Computed values

Cd4S3Se [P3m1]
functional: PBEsol
bulk modulus: 59 GPa

AlRu [Pm-3m], at the lattice parameters of HfRu
functional: PBEsol
bulk modulus: 66 GPa

Bi2CoAlO6 [R3]
functional: MACE-MPA-0 (machine-learned potential)
bulk modulus: 92 GPa

face-centered cubic copper
functional: EAM (force field)
bulk modulus: 139 GPa
measured: bulk modulus = 140 GPa (293 K, soft)

Ti4C3N [Pm-3m]
functional: PW91
bulk modulus: 261 GPa

InGaAsP [Pmm2]
functional: PET-OMAD-S (machine-learned potential)
bulk modulus: 64 GPa

SiGe7 [P-43m]
functional: GFN1-xTB (tight binding)
bulk modulus: 70 GPa

Sr2InSbO6 [P4/mmm], on the lattice of Ba2InSbO6
functional: MACE-MPA-0+D3(BJ) (machine-learned potential)
bulk modulus: 97 GPa

BaCl2 [P-62m]
functional: PET-OMAD-S+D3(BJ) (machine-learned potential)
bulk modulus: 41 GPa
measured: BaCl2 (Pnma): bulk modulus = 47.2 GPa

marcasite-type ruthenium diarsenide
functional: LDA
bulk modulus: 177 GPa

ZrTiSi2 [Pmm2]
functional: LDA
bulk modulus: 134 GPa

chromium nitride (CrN) [I4/mmm]
functional: PET-OMat-S (machine-learned potential)
bulk modulus: 197 GPa
measured: CrN (Pnma): bulk modulus = 243 GPa (zero-pressure modulus from compression)

CsCl-type NiGa
functional: PBEsol
bulk modulus: 180 GPa

HfGeO4 [Pc]
functional: SevenNet-l3i5 (machine-learned potential)
bulk modulus: 197 GPa
measured: HfGeO4 (I41/a): bulk modulus = 242 GPa (high-pressure angle-dispersive powder X-ray diffraction)

KHgCl3 [Pm-3m]
functional: LAK
bulk modulus: 33 GPa

TaNbGe4 [F222]
functional: PET-MAD-S 1.6 (machine-learned potential)
bulk modulus: 136 GPa